HISS predicts that AlHf₂O (P6₃/mmc) has a calculated VBM–CBM gap of 0.0 eV.
r2SCAN meta-GGA gives V₃B₄ (Immm) (+1.5% shear deformation between [001] and [010]) a calculated VBM–CBM gap of 0.0 eV.
SCAN0 predicts that ordered Hf₀.₅Zr₀.₅O₂ (Cmmm) has a calculated VBM–CBM gap of 6.4 eV.
r2SCAN meta-GGA gives Nb6MoOs (Pmmm) a calculated VBM–CBM gap of 0.0 eV.
GW (G0W0 from r²SCAN) predicts that hexagonal Ga₂S₃ has a calculated VBM–CBM gap of 3.4 eV. In the lab, Ga2S3 (Cc) shows a band gap of 3.4 eV.
r2SCAN meta-GGA gives MgGe₂Sn₂O₅ (Cm) (at the lattice parameters of MgCd₂Sn₂O₅) (remark: doubtful: a control may not isolate what it is meant to, or may not be quite as described) a calculated VBM–CBM gap of 1.6 eV.
DFT (PBEsol) predicts that Co₃Mo₂Si₄ (Imm2) ((001) biaxial strain, ε = +1.2%) has a calculated VBM–CBM gap of 0.0 eV.
HSE06 hybrid DFT predicts that Hf2ZrCo (Cmc21) has a calculated VBM–CBM gap of 0.0 eV.
DFT (PBEsol) predicts that Al₃Ga₂InAs₆ (P3m1) has a calculated VBM–CBM gap of 0.6 eV.
HSE06 hybrid DFT gives cubic perovskite FeSrO₃ (Pm-3m) ((111) biaxial strain, ε = +2%) a calculated VBM–CBM gap of 0.0 eV. In the lab, FeSrO3 (Pm-3m) shows a band gap of 0.0 eV (film, ellipsometry).
HSE06 hybrid DFT gives Mg2ScCrO6 (C2/m) (on the lattice of Mg2ScMoO6) a calculated VBM–CBM gap of 0.8 eV.
GW (G0W0 from HSE06) predicts that PtSn₂HfS₈ (P3m1) ((0001) biaxial strain, ε = +1.2%) has a calculated VBM–CBM gap of 1.7 eV.
PBEsol+D3(BJ) gives Ag5FCl4 (I4/mmm) a calculated VBM–CBM gap of 0.3 eV.
HSE12s+SOC predicts that ZnAuLa (Pnma) has a calculated VBM–CBM gap of 0.0 eV.
HSE06+D3(BJ) gives Zr₃Se₄Te₂ (C2/m) a calculated VBM–CBM gap of 0.3 eV.
GW (G0W0 from r²SCAN) gives C28H32ZnO9 (C2) (on the lattice of C28H32CdO9) a calculated VBM–CBM gap of 5.1 eV.